Relaxed structures from a DFT study of vanadium (V, which isn't a vacancy) on As's site in As2Se3 (P21/c)

They can include metastable forms and reference structures, such as a clean host or a free molecule. Learned potentials proposed many of the starting structures, and made any amorphous part.

A periodic cell (As23Se36V, charge +2), relaxed in DD-RSH-CAM with forces of up to 0.13 eV/Å left:
60
Lattice="0 9.9959 0 0.1042 0 12.0943 12.9675 0 0.0064" pbc="T T T"
As 3.774 6.791 0.14
As 8.123 6.781 0.139
As 12.499 6.829 0.153
Se 4.433 8.814 1.198
Se 8.776 8.807 1.182
Se 0.106 8.882 1.177
Se 6.268 2.047 1.478
Se 1.859 2.087 1.502
Se 10.602 2.056 1.544
Se 2.228 5.997 1.834
Se 6.594 5.96 1.828
Se 10.964 5.975 1.835
As 1.675 8.092 2.849
As 10.356 8.053 2.846
As 5.99 8.034 2.859
As 4.889 3.066 3.216
As 9.089 3.107 3.188
As 0.488 3.072 3.272
Se 8.517 0.945 4.082
Se 4.329 0.96 4.234
Se 12.845 0.951 4.235
Se 0.307 7.05 4.561
Se 4.62 7.012 4.575
Se 8.993 7.008 4.565
Se 2.123 3.796 4.872
Se 6.474 3.822 4.863
Se 10.609 3.776 4.923
As 11.088 1.596 5.752
As 7.071 1.729 5.837
As 2.775 1.758 5.913
As 10.402 8.148 6.186
As 1.702 8.208 6.189
As 6.012 8.192 6.184
Se 2.35 6.173 7.237
Se 11.046 6.139 7.277
Se 6.684 6.176 7.255
Se 8.543 2.896 7.487
Se 12.343 2.599 7.645
Se 4.149 2.91 7.573
Se 8.84 9.034 7.843
Se 4.507 9.038 7.883
Se 0.19 9.053 7.887
As 3.897 6.958 8.902
As 8.235 6.971 8.907
As 12.62 6.966 8.913
As 7.158 1.878 9.176
As 2.76 1.92 9.286
V 11.052 2.284 9.498
Se 6.658 3.941 10.23
Se 2.105 4.014 10.283
Se 10.802 4.295 10.415
Se 9.159 1.128 10.536
Se 11.193 7.949 10.612
Se 2.517 7.991 10.609
Se 6.856 7.982 10.622
Se 12.646 1.358 10.813
Se 4.337 1.175 10.931
As 5.038 3.224 11.915
As 9.324 3.075 11.997
As 0.615 3.29 12.025

A periodic cell (As23Se36V, charge +2), relaxed in DD-RSH-CAM:
60
Lattice="0 9.9959 0 0.1042 0 12.0943 12.9675 0 0.0064" pbc="T T T"
As 12.431 6.767 0.134
As 3.782 6.729 0.173
As 8.121 6.763 0.176
Se 0.065 8.825 1.184
Se 4.42 8.781 1.203
Se 8.767 8.799 1.222
Se 1.774 2.04 1.34
Se 6.28 1.988 1.49
Se 10.642 2.08 1.502
Se 2.2 5.949 1.831
Se 10.92 5.926 1.839
Se 6.589 5.939 1.86
As 10.361 8.024 2.842
As 1.661 8.05 2.835
As 5.993 8.029 2.864
As 0.506 3.02 3.17
As 9.214 3.039 3.228
As 4.957 3.014 3.256
Se 8.619 0.901 4.149
Se 12.959 0.889 4.154
Se 4.367 0.92 4.261
Se 4.614 7.025 4.595
Se 8.996 7.048 4.617
Se 0.291 7.051 4.575
Se 2.154 3.778 4.768
Se 10.766 3.737 4.937
Se 6.548 3.768 4.912
As 11.359 1.602 5.823
As 7.197 1.691 5.897
As 2.768 1.772 5.88
As 1.699 8.214 6.191
As 5.985 8.246 6.185
As 10.407 8.212 6.211
Se 2.337 6.165 7.239
Se 6.646 6.24 7.307
Se 11.018 6.182 7.288
Se 4.152 2.941 7.516
Se 12.597 2.63 7.624
Se 8.601 2.993 7.588
Se 0.21 9.054 7.904
Se 4.47 9.076 7.883
Se 8.844 9.108 7.857
As 3.896 6.974 8.875
As 8.25 7.038 8.927
As 12.583 6.974 8.938
As 2.799 1.921 9.238
V 10.693 2.224 9.217
As 7.126 1.994 9.272
Se 2.102 3.988 10.223
Se 6.562 4.058 10.312
Se 10.653 4.332 10.395
Se 12.616 1.288 10.59
Se 2.521 7.928 10.649
Se 11.173 8.002 10.631
Se 6.842 7.977 10.665
Se 8.919 1.252 10.8
Se 4.409 1.165 10.867
As 0.466 3.204 11.819
As 5.001 3.189 11.98
As 9.303 3.307 12.06

A periodic cell (As23Se36V, net moment 2 μB), relaxed in DD-RSH-CAM with forces of up to 0.11 eV/Å left:
60
Lattice="0 9.9959 0 0.1042 0 12.0943 12.9675 0 0.0064" pbc="T T T"
As 3.759 6.763 0.162
As 8.114 6.771 0.16
As 12.417 6.779 0.159
Se 0.088 8.829 1.184
Se 4.409 8.806 1.192
Se 8.754 8.822 1.176
Se 1.934 2.048 1.466
Se 6.255 2.008 1.468
Se 10.637 2.045 1.51
Se 2.22 5.964 1.856
Se 6.581 5.957 1.853
Se 10.9 5.964 1.871
As 5.978 8.049 2.853
As 1.637 8.067 2.856
As 10.315 8.068 2.853
As 4.873 3.023 3.204
As 9.177 3.029 3.175
As 0.587 3.054 3.195
Se 8.537 0.917 4.135
Se 4.304 0.936 4.241
Se 12.979 0.95 4.192
Se 0.269 7.048 4.583
Se 4.612 7.037 4.585
Se 8.944 7.042 4.577
Se 2.199 3.828 4.816
Se 10.689 3.736 4.889
Se 6.451 3.806 4.852
As 11.368 1.667 5.862
As 2.754 1.802 5.913
As 7.096 1.75 5.87
As 1.645 8.232 6.206
As 5.998 8.217 6.201
As 10.349 8.206 6.187
Se 2.298 6.191 7.243
Se 10.961 6.168 7.248
Se 6.684 6.192 7.251
Se 12.636 2.847 7.499
Se 8.548 2.948 7.486
Se 4.149 2.955 7.549
Se 0.133 9.041 7.925
Se 4.483 9.028 7.906
Se 8.809 9.066 7.868
As 3.866 6.936 8.906
As 12.51 6.94 8.925
As 8.242 6.976 8.914
As 7.217 1.933 9.218
As 2.743 1.961 9.252
V 11.223 2.092 9.393
Se 2.127 4.032 10.273
Se 6.624 3.982 10.273
Se 10.869 4.275 10.432
Se 2.498 7.956 10.628
Se 6.838 7.956 10.633
Se 11.149 7.989 10.636
Se 9.107 1.241 10.65
Se 4.335 1.182 10.887
Se 12.888 1.173 10.858
As 0.576 3.186 11.943
As 5.01 3.204 11.932
As 9.387 3.262 11.985

A periodic cell (As23Se36V, charge -1, net moment 3 μB), relaxed in DD-RSH-CAM with forces of up to 0.11 eV/Å left:
60
Lattice="0 9.9959 0 0.1042 0 12.0943 12.9675 0 0.0064" pbc="T T T"
As 12.37 6.789 0.137
As 3.722 6.734 0.164
As 8.106 6.767 0.169
Se 0.074 8.84 1.159
Se 4.377 8.78 1.193
Se 8.717 8.827 1.189
Se 1.94 2.051 1.414
Se 6.276 1.969 1.46
Se 10.666 2.058 1.496
Se 2.168 5.957 1.849
Se 6.569 5.946 1.858
Se 10.869 5.99 1.87
As 5.944 8.032 2.857
As 1.59 8.064 2.853
As 10.294 8.092 2.857
As 0.632 3.048 3.153
As 4.915 2.969 3.224
As 9.226 3.025 3.181
Se 0.045 0.953 4.14
Se 8.609 0.918 4.177
Se 4.344 0.898 4.276
Se 0.222 7.044 4.581
Se 4.597 7.009 4.596
Se 8.931 7.065 4.588
Se 2.265 3.813 4.769
Se 6.483 3.777 4.877
Se 10.751 3.76 4.869
As 7.171 1.741 5.911
As 11.505 1.735 5.895
As 2.731 1.79 5.904
As 1.608 8.216 6.206
As 5.974 8.197 6.216
As 10.333 8.228 6.2
Se 2.238 6.162 7.242
Se 6.68 6.175 7.261
Se 10.938 6.179 7.251
Se 4.12 2.924 7.545
Se 12.813 2.871 7.475
Se 8.594 2.971 7.554
Se 4.447 8.999 7.911
Se 0.126 9.052 7.932
Se 8.791 9.079 7.882
As 3.82 6.897 8.895
As 8.239 6.975 8.92
As 12.475 6.951 8.935
V 11.028 2.065 9.189
As 2.694 1.946 9.26
As 7.202 1.954 9.264
Se 2.149 4.038 10.251
Se 6.584 4.014 10.298
Se 10.804 4.305 10.412
Se 2.475 7.935 10.624
Se 6.818 7.938 10.636
Se 11.119 8.033 10.628
Se 12.822 1.189 10.84
Se 8.992 1.276 10.768
Se 4.335 1.165 10.872
As 0.531 3.149 11.881
As 4.993 3.17 11.95
As 9.388 3.33 12.003

A periodic cell (As23Se36V, charge -2, net moment 2 μB), relaxed in DD-RSH-CAM:
60
Lattice="0 9.9959 0 0.1042 0 12.0943 12.9675 0 0.0064" pbc="T T T"
As 3.739 6.764 0.126
As 8.145 6.799 0.1
As 12.345 6.823 0.115
Se 4.411 8.787 1.184
Se 0.073 8.861 1.189
Se 8.683 8.858 1.153
Se 6.218 1.957 1.523
Se 1.978 2.03 1.575
Se 10.741 1.729 1.671
Se 2.212 5.934 1.81
Se 6.601 5.928 1.778
Se 10.804 6.015 1.804
As 1.582 8.017 2.837
As 5.994 7.997 2.82
As 10.257 8.107 2.826
As 9.225 2.847 3.155
As 4.79 2.979 3.198
As 0.571 3.001 3.264
Se 8.485 0.822 4.241
Se 0.044 0.922 4.337
Se 4.214 0.921 4.287
Se 0.198 7.006 4.532
Se 4.611 6.991 4.542
Se 8.906 7.048 4.527
Se 6.39 3.773 4.815
Se 10.667 3.671 4.88
Se 2.169 3.849 4.867
As 6.981 1.735 5.879
As 11.391 1.676 6.007
As 2.708 1.837 5.99
As 10.353 8.243 6.136
As 5.98 8.178 6.168
As 1.51 8.268 6.181
Se 2.205 6.209 7.238
Se 6.671 6.164 7.226
Se 10.801 6.164 7.206
Se 8.418 2.944 7.441
Se 4.144 2.993 7.584
Se 12.611 2.95 7.571
Se 12.925 9.131 7.711
Se 4.453 9.015 7.848
Se 8.768 9.081 7.793
As 3.795 6.929 8.854
As 8.242 6.996 8.864
As 12.326 6.748 8.954
As 7.202 1.893 9.214
As 2.698 2.02 9.297
V 11.281 2.486 9.691
Se 11.196 4.84 10.282
Se 9.206 1.158 10.447
Se 6.685 3.916 10.351
Se 2.242 4.103 10.369
Se 2.465 7.952 10.604
Se 6.824 7.961 10.584
Se 11.149 8.11 10.609
Se 4.302 1.161 10.895
Se 13.051 1.223 10.924
As 9.868 2.95 11.916
As 0.67 3.194 12.027
As 5.028 3.155 11.952

A periodic cell (As23Se36V, charge +1, net moment 1 μB), relaxed in HSE06 with forces of up to 0.13 eV/Å left:
60
Lattice="0 9.9959 0 0.1042 0 12.0943 12.9675 0 0.0064" pbc="T T T"
As 3.809 6.776 0.143
As 8.149 6.812 0.139
As 12.5 6.796 0.152
Se 0.166 8.839 1.172
Se 4.446 8.813 1.193
Se 8.81 8.84 1.18
Se 1.832 2.074 1.486
Se 6.218 2.056 1.491
Se 10.591 2.071 1.553
Se 2.279 5.961 1.839
Se 6.632 5.976 1.832
Se 10.956 5.981 1.84
As 6.018 8.055 2.849
As 10.382 8.071 2.845
As 1.707 8.054 2.856
As 0.489 3.06 3.248
As 4.813 3.056 3.22
As 9.102 3.097 3.198
Se 8.474 0.955 4.093
Se 4.269 0.935 4.212
Se 12.838 0.933 4.189
Se 0.328 7.008 4.561
Se 4.655 7.022 4.568
Se 9.008 7.028 4.557
Se 2.099 3.78 4.889
Se 6.378 3.829 4.88
Se 10.615 3.762 4.937
As 11.165 1.606 5.794
As 7.032 1.746 5.844
As 2.729 1.726 5.91
As 1.726 8.174 6.184
As 6.033 8.21 6.184
As 10.419 8.156 6.185
Se 2.381 6.143 7.242
Se 6.717 6.193 7.248
Se 11.03 6.136 7.278
Se 8.484 2.93 7.483
Se 12.489 2.588 7.589
Se 4.113 2.87 7.566
Se 8.862 9.062 7.832
Se 0.216 9.013 7.885
Se 4.517 9.031 7.885
As 3.928 6.943 8.902
As 12.614 6.937 8.919
As 8.269 6.997 8.902
As 7.152 1.891 9.2
As 2.713 1.924 9.302
V 11.052 2.301 9.433
Se 6.599 3.943 10.255
Se 2.119 4.033 10.274
Se 10.689 4.353 10.443
Se 9.131 1.167 10.567
Se 2.539 7.962 10.609
Se 6.875 8.002 10.614
Se 11.234 7.978 10.619
Se 4.305 1.176 10.942
Se 12.662 1.346 10.852
As 4.973 3.23 11.935
As 9.302 3.129 12.002
As 0.574 3.288 11.972

A periodic cell (As23Se36V, charge +1, net moment 1 μB), relaxed in DD-RSH-CAM:
60
Lattice="0 9.9959 0 0.1042 0 12.0943 12.9675 0 0.0064" pbc="T T T"
As 3.767 6.76 0.142
As 12.447 6.806 0.131
As 8.133 6.799 0.154
Se 0.109 8.855 1.143
Se 4.428 8.79 1.194
Se 8.771 8.827 1.209
Se 1.776 2.058 1.374
Se 6.272 1.999 1.498
Se 10.641 2.09 1.52
Se 6.604 5.939 1.829
Se 2.21 5.976 1.824
Se 10.935 5.967 1.836
As 1.659 8.079 2.828
As 10.357 8.053 2.849
As 5.99 8.013 2.852
As 0.512 3.049 3.194
As 9.192 3.045 3.232
As 4.951 3.013 3.269
Se 8.585 0.901 4.144
Se 12.942 0.922 4.172
Se 4.375 0.919 4.284
Se 0.292 7.036 4.545
Se 4.639 6.985 4.585
Se 8.997 7.017 4.576
Se 2.17 3.778 4.796
Se 6.539 3.771 4.921
Se 10.707 3.725 4.967
As 11.338 1.597 5.846
As 7.171 1.681 5.899
As 2.767 1.76 5.899
As 1.697 8.185 6.173
As 6.014 8.191 6.187
As 10.409 8.175 6.178
Se 2.315 6.144 7.232
Se 6.741 6.202 7.271
Se 11.014 6.159 7.282
Se 4.144 2.922 7.546
Se 12.56 2.657 7.641
Se 8.577 2.982 7.601
Se 8.874 9.102 7.839
Se 0.199 9.047 7.876
Se 4.494 9.011 7.882
As 3.881 6.923 8.887
As 8.284 7.032 8.924
As 12.574 6.979 8.925
V 10.688 2.228 9.228
As 2.787 1.903 9.265
As 7.116 1.973 9.283
Se 2.091 3.984 10.24
Se 6.566 4.041 10.318
Se 10.646 4.338 10.394
Se 12.613 1.307 10.61
Se 2.521 7.96 10.604
Se 6.859 7.995 10.631
Se 11.187 8.029 10.617
Se 8.923 1.243 10.804
Se 4.381 1.172 10.914
As 0.468 3.219 11.852
As 4.995 3.204 11.989
As 9.307 3.301 12.063
